DFT results

At the LDA level, wurtzite CdSe in P63mc (+3% uniaxial strain along [11-20]) (remark: without LO-TO splitting) shows a highest phonon wavenumber at q = 0 (without LO–TO splitting) of 191 1/cm.
According to PBEsol, Ge1 O8 Si3 in P2/m, no. 10 ((001) biaxial strain, ε∥ = +3%, ε⊥ = 0) has an average nearest-neighbor distance ⟨dNN⟩ of 1.829 Å, a minimum distance from Ge to its nearest neighbors of 1.877 Å and a first-shell Ge bond distance (max.) of 1.970 Å.
According to MACE-MPA-0 (machine-learned potential), TiSi3C4 in P3m1 has an E_form of -0.2 eV atom⁻¹.
At the PBE level, Hf1 N2 W1 in P6̄m2, no. 187 shows an average volume per atom of 13 Å³/atom.
According to PBEsol, Ba2 Nb1 O6 Sc1 in P4/mmm, no. 123 has a calculated direct gap Eg,dir of 0.708 eV.
According to SevenNet-0 (machine-learned potential), As2 In5 P3 in R3m, no. 160 (under uniaxial strain of +1% in the [0001] direction) has a strain-induced change in total energy of 0.574 meV/atom and a uniaxial stress σ (positive in tension) of 0.671 GPa.
At the PBE level, As4 Ba1 Fe4 Rb1 in Cmmm, no. 65 shows a DOS at EF of 0.890 states/eV per atom, a spin polarisation near the Fermi level of -63.91 % and a maximum spin magnetic moment on a single atom of 0.551 μ_B.
According to LDA (VWN), Bi1 Cl1 Cu1 N1 in R3m, no. 160 has a calculated direct gap Eg,dir of 0.661 eV.
At the LDA level, Ir1 O4 Rh1 in Cmmm, no. 65 (under uniaxial strain of +1.6% in the [001] direction) shows a DOS within ~0.2 eV of EF of 0.510 states/eV per atom.
At the r2SCAN level, Cu1 Ni1 Se1 Te1 in R3m, no. 160 (at a pressure of 8 GPa) shows a DOS within ~0.2 eV of EF of 0.528 states/eV per atom and a ⟨vF⟩ of 5.816 10⁵ m/s.
At the PBE level, O6 Pb2 Sn1 Ti1 in P4mm, no. 99 (under uniaxial strain of -1.2% in the [110] direction) shows an average volume per atom of 14 Å³/atom.
According to PBE+D3, As3 In4 Sb1 in Pmm2, no. 25 (remark: doubtful: it includes the strain energy of another functional's geometry) has a ΔE relative to the I4̄2m configuration of 1.061 meV/atom.
At the optB88-vdW level, O6 Si2 Zr1 in C222, no. 21 (under uniaxial strain of -2% in the [100] direction) shows an average electron effective mass of 0.69 m_e.
According to PBE, Ge1 Pd2 Pt2 Si3 in Pm, no. 6 (biaxially strained by +1% in the (001) plane) has an average volume per atom of 16 Å³/atom.
As measured, unstrained Ta2O5 (Pmmm) has a volume of 12.73 Å³/atom (diffraction). According to PET-OMat-S+D3(BJ) (machine-learned potential), Ta2O5 in Cmmm (-1.6% uniaxial strain along [001]) has an average volume per atom of 14 Å³/atom.
According to PBEsol, VCo2PdSi2 in P21/m (on the lattice of VCo2NiSi2) has a DOS within ~0.4 eV of EF of 0.810 states/eV per atom.
According to r2SCAN, Ca1 Cu1 O2 in P4/mmm, no. 123 has a stiffness matrix element C13 of 34.24 GPa, a stiffness matrix element C33 of 199.4 GPa, a stiffness matrix element C44 of 40.50 GPa, a Poisson's ratio (Voigt–Reuss–Hill average) of 0.271, a polycrystalline longitudinal sound velocity of 6.980 km/s and a transverse acoustic velocity vT in polycrystalline form of 3.915 km/s.
At the HSE06@PBE level, Ge1 O6 Si2 in C222, no. 21 (under uniaxial strain of +0.8% in the [100] direction) shows a calculated energy gap of 6.4 eV.
According to GFN1-xTB (tight binding), Ge5 Si2 Sn1 in R3m, no. 160 (at a pressure of 3 GPa) has a DOS within ~0.2 eV of EF of 0.066 states/eV per atom.
Experiment gives TiO2 (P42/mnm) at ambient pressure a volume of 10.39 Å³/atom (300 K, diffraction). At the MACE-MPA-0 (machine-learned potential) level, rutile (titanium dioxide) (at a pressure of 5 GPa) shows an average volume per atom of 10 Å³/atom.
Experiment gives unstrained W2C (hexagonal) a band gap of 0 eV (a metal, no gap). At the PBEsol level, epsilon-Fe2N-type ditungsten carbide (biaxially strained by +1.2% in the (101̄0) plane) shows a calculated energy gap of 0.0 eV.
According to PW91, Ni1 S2 Zn1 in C2/m, no. 12 has a calculated energy gap of 0.0 eV.
At the PBE level, Ir2Cu3Al3 in P-6m2 shows a DOS within ~0.2 eV of EF of 0.414 states/eV per atom.
According to AM05, C1 Cr1 N1 Ru1 in R3m, no. 160 (same cell size and shape as CrMoCN) has a DOS within ~0.2 eV of EF of 0.782 states/eV per atom, a ⟨vF⟩ of 1.702 10⁵ m/s, a spin polarisation near the Fermi level of 50.14 % and a maximum spin magnetic moment on a single atom of 1.742 μ_B.